TeMoO6 (P4/mmm), on the lattice of WMoO6 by r²SCAN (remark: doubtful) → density of states within about 0.2 eV of the Fermi energy 0.092 states/eV per atom
VCl2 (C2/m) by rVV10 → shear modulus (VRH average) 14.35 GPa, E_VRH 36.73 GPa, largest on-site spin moment 2.332 μ_B, Poisson's ratio (Hill) 0.280
TaW3Se5Te3 (Pm) by PBE+D3(BJ) → cell length a 5.873 Å, lattice constant b 3.393 Å, c 13.12 Å, density 9.593 g/cm3, average nearest-neighbor distance 2.589 Å, β (conventional cell) 90.14 °
chromium nitride (CrN) (P6̄m2) by LDA → average volume per atom 7.6 Å^3/atom; vs measured: CrN (Fm-3m): volume 8.92 Å³/atom (diffraction)
Sn2GeSi (Pm) by LDA → E_form 0.09 eV atom⁻¹
Zn₂HfGeO₆ (R3) by SevenNet-l3i5 (machine-learned potential) → elastic stiffness constant C44 80.18 GPa, Poisson's ratio (Hill) 0.311, speed of sound (longitudinal, polycrystalline) 6.405 km/s, polycrystalline shear wave velocity 3.357 km/s, Debye temperature from elastic constants 504.8 K
Bi₃As₅ (R3m), at 2 GPa by TPSS → theoretical band gap 0.00 eV
ordered Sn₀.₅Ge₀.₅O₂ (Cmmm), -1.5% biaxial strain in the (010) plane by PBE → m_e* 0.19 m_e
KSrHfBiO6 (P4/nmm) by LAK (remark: doubtful) → density of states within about 0.4 eV of the Fermi energy 0.059 states/eV per atom
ordered MgS₀.₆Se₀.₄ (R3m) by PET-OMat-S (machine-learned potential) → bulk modulus 49 GPa
Sr2TiNbSe6 (P-3m1) by PET-OMAD-S (machine-learned potential) → E_form -1.31 eV atom⁻¹
CuZnW₂O₈ (P2) by LDA (remark: doubtful: it includes the strain energy of another functional's geometry) → E_form -2.08 eV atom⁻¹
Ba2HfZrO6 (P4/mmm), -2.4% biaxial strain in the (110) plane by PBE → m_e* 0.49 m_e
ordered Ga₀.₅Al₀.₅N (P3m1), -1% uniaxial strain along [1-100] by HSE06@PBE → theoretical direct gap E_g,dir 4.197 eV
wurtz-stannite Li₂CdSnS₄, +3.6% biaxial strain in the (001) plane, other dimensions held by PBE0@PBE → theoretical direct gap E_g,dir 3.466 eV; vs measured: unstrained Li2CdSnS4 (Pmn21): optical gap 3.26 eV (diffuse-reflectance spectroscopy)
ordered Sb₂Se₀.₅Te₂.₅ (Cm), at 4 GPa by rev-vdW-DF2 → average volume per atom 28.4 Å^3/atom
ErZrC₂ (R3̄m) by PBEsol → magnetic moment per atom 0.72 μB/atom
indium monotelluride (InTe) (Fm3̄m), at 1 GPa by AM05 (remark: without LO-TO splitting) → top zone-centre optical mode 97 cm-1
rock-salt AgCl (Fm-3m), +1% biaxial strain in the (001) plane by LDA → lowest zone-center optical phonon frequency (negative if imaginary) 115.7 cm-1, mean high-frequency relative permittivity 5.736, n_avg (long-wavelength limit, mean over directions) 2.395, n_e − n_o 0.035; vs measured: unstrained AgCl (Fm-3m): refractive index 2; unstrained AgCl (rocksalt, Fm-3m): electronic permittivity 4.2
BCT-zinc oxide, +1% uniaxial strain along [001] by SevenNet-l3i5 (machine-learned potential) → lowest zone-center optical phonon frequency (negative if imaginary) 48.99 cm-1
BaZnGeSb₂ (P6̄m2) by r²SCAN → E_form -0.37 eV atom⁻¹
ordered GeS₀.₂₅Se₀.₇₅ (Pm), +1% biaxial strain in the (001) plane, other dimensions held by HSE06@PBE → theoretical band gap 1.52 eV; vs measured: GeS0.25Se0.75 (alloy, Pnma): band gap 1.27 eV (nanostructure, diffuse reflectance)
LiGaMo₂O₈ (P1̄), -2.4% biaxial strain in the (010) plane by PBEsol → average volume per atom 12.6 Å^3/atom; vs measured: unstrained LiGaMo2O8 (P-1): volume 12.93 Å³/atom (293 K, diffraction)
HfCr2N3 (I4/mmm) by PBE → magnetic moment per atom 0.93 μB/atom
TiReS₄ (P6̄m2), at 1.5 GPa by PBEsol → magnetic moment per atom 0.00 μB/atom
Na₅Mn₄FeO₁₀ (R3̄m) by PBE+U → average volume per atom 11.2 Å^3/atom
Ir₂CoNi₅Si₈ (Pm), +1% uniaxial strain along [010] by LDA → density of states within about 0.4 eV of the Fermi energy 0.324 states/eV per atom
cadmium fluoride (CdF₂), two-dimensional crystal, +1% biaxial strain in its plane by PBE (remark: doubtful) → hole effective mass (harmonic mean over directions) 2.941 m_e
ordered Hf₀.₂₅Ti₀.₇₅O₂ (Cmmm), on the lattice of GeTi3O8 by GFN1-xTB (tight binding) → theoretical direct gap E_g,dir 1.494 eV
InGaSe2 (R3m), +3% biaxial strain in the (0001) plane by PET-OMat-S+D3(BJ) (machine-learned potential) → average volume per atom 27.8 Å^3/atom
ferroelectric LiNbO3 (R3c), +6.75% shear strain between [1-100] and [0001] by PET-MAD-S 1.6 (machine-learned potential) → strain energy E_s 8.658 meV/atom, shear stress component 3.873 GPa
WMoSTe₃ (P3m1), +2% uniaxial strain along [1-100], other dimensions held by rVV10 → strain energy E_s 4.022 meV/atom, uniaxial tensile stress (negative in compression) 2.587 GPa